DFT results

SrNi3Ti4O12 in No. 204 was studied in r2SCAN+U, where its μ_0M_s equals 0.34 T. Within r2SCAN meta-GGA, Ti2GaAl3 in Cmmm is found to have a DOS at the Fermi level of 0.40 per eV per atom. Within r2SCAN+rVV10, RbCuPuS3 in Cmcm is found to have an effective mass of electrons of 7.50 m0. Within r2SCAN+rVV10, Na2S·5H2O in No. 63 is found to have a band gap pressure coefficient of 173 meV/GPa, a calculated volumetric deformation potential of the energy gap of -5.40 eV, a calculated volume deformation potential of the minimum direct band gap of -5.40 eV and a hydrostatic bulk modulus of 31.3 GPa. La2PbSb in Cmcm was studied in r2SCAN+rVV10, where its real part of the dielectric function at 633 nm equals 7.0 and its absorptive part ε2 of the complex permittivity for 633 nm light equals 14. Within r2SCAN meta-GGA, Zr3ZnN in Cmcm is found to have a calculated band gap of 0.00 eV. CaIn2 in No. 194 was studied in r2SCAN meta-GGA, where its real part of the dielectric function at 633 nm equals 7.3 and its absorptive part ε2 of the complex permittivity for 633 nm light equals 65. Li3V5O10 in No. 2 was studied in r2SCAN+U shifted to the HSE06 gap, where its RI at 589 nm (vibration direction 10° from a) equals 2.18, its refractive index approximately perpendicular to (001) at a wavelength of 589 nm equals 2.29 and its RI at 589 nm (vibration direction 23° from b) equals 2.67. InTeI in No. 14 was studied in r2SCAN+rVV10, where its V/N equals 39.0 Å3/atom. Experimentally, InTeI (P21/c) has a volume of 38.96 Å³/atom (diffraction). Fe2Co3 in No. 139 was studied in r2SCAN meta-GGA, where its DOS at the Fermi level equals 0.42 per eV per atom. Hf2Nb3Ge4 in Pnma was studied in r2SCAN meta-GGA (remark: metallic, and in good metals electrons carry most of the heat), where its Pugh's ratio B/G equals 1.80, its compressional wave velocity equals 5.47 km s⁻¹, its shear wave velocity equals 3.09 km s⁻¹, its average sound velocity equals 3.44 km s⁻¹, its Debye temperature (ΘD) equals 395 K and its minimum lattice thermal conductivity equals 0.97 W/(m K). Within r2SCAN meta-GGA, Ti2VZn in No. 123 is found to have an EFG asymmetry parameter η at the Zn site of 0.00, a Zn quadrupolar coupling constant CQ (absolute value) of 4.48 MHz and a highest nuclear quadrupole resonance frequency of zinc of 1.35 MHz.